Computed values

Compound, Space group, Case, Functional, Remark, Atomic volume [Å³ per atom], lab value
ZrGe2O6, Cm, -, rigid-ion Morse (force field), doubtful, 11, -
NbRb2SeCl5, I4mm, -, optB88-vdW, -, 28, -
Al2Ga2B3As7, I-4m2, -, DFT (LDA), -, 18, -
Ni2ZrSi2, I4/mmm, uniaxial strain ε = +1.5% along [001], hybrid DFT (HSE06), -, 14, unstrained Ni2ZrSi2 (I4/mmm): volume = 13.61 Å³/atom (diffraction)
Au2AgNaSe2, C2/m, -, PET-OMat-S (machine-learned potential), -, 28, -
zincblende GaN, F-43m, -, DFT-PBEsol, -, 11, GaN (P63mc): volume = 11.52 Å³/atom (diffraction)
AlRh6Mo, P4/mmm, -, hybrid DFT (HSE06), -, 14, -
K2CdCl4, C2/m, -, hybrid DFT (HSE06), -, 28, -
NbTlO4, Pnc2, -, SevenNet-l3i5 (machine-learned potential), -, 13, -
In2Ir, Fm-3m, -, vdW-DF-C09, -, 21, -
Mo, Im-3m, -0.5% uniaxial strain along [110], DFT (r2SCAN), -, 16, unstrained Mo (Im-3m): volume = 15.58 Å³/atom (diffraction)
Zn3HgS2Te2, P3m1, -, DFT-PBEsol, -, 25, -
Rb2BiIO6, Fm-3m, -, hybrid DFT (HSE06), -, 15, -
InAlPAs, Pmm2, +0.75% uniaxial strain along [001], hybrid DFT (HSE06), -, 24, -
YCoSn2, Cmcm, -, DFT-PBEsol, -, 20, -
Zn3HgSTe3, P3m1, "(10-10) biaxial strain, ε = +0.8%", hybrid DFT (HSE06), -, 28, -
Rh4As4SeS3, R3, -, DFT (r2SCAN), -, 17, -
In2Zn2CdO6, R3m, -, r2SCAN+rVV10, -, 13, -
Al2InP2Sb, P3m1, -, DFT (LDA), -, 24, -
Rb3LaCl6, R-3, -, optPBE-vdW, -, 38, -
GaIr2Ta, I4/mmm, -, MS1, -, 15, -
Sn2CuAuNi4, Amm2, -, hybrid DFT (HSE06), -, 14, -
AgAuTi4, P4/mmm, -, EAM (force field), doubtful: it relaxed to a cell whose proportions differ from the given one's by over 8%, 18, -
PdNb, Pmma, -, DFT (r2SCAN), -, 16, -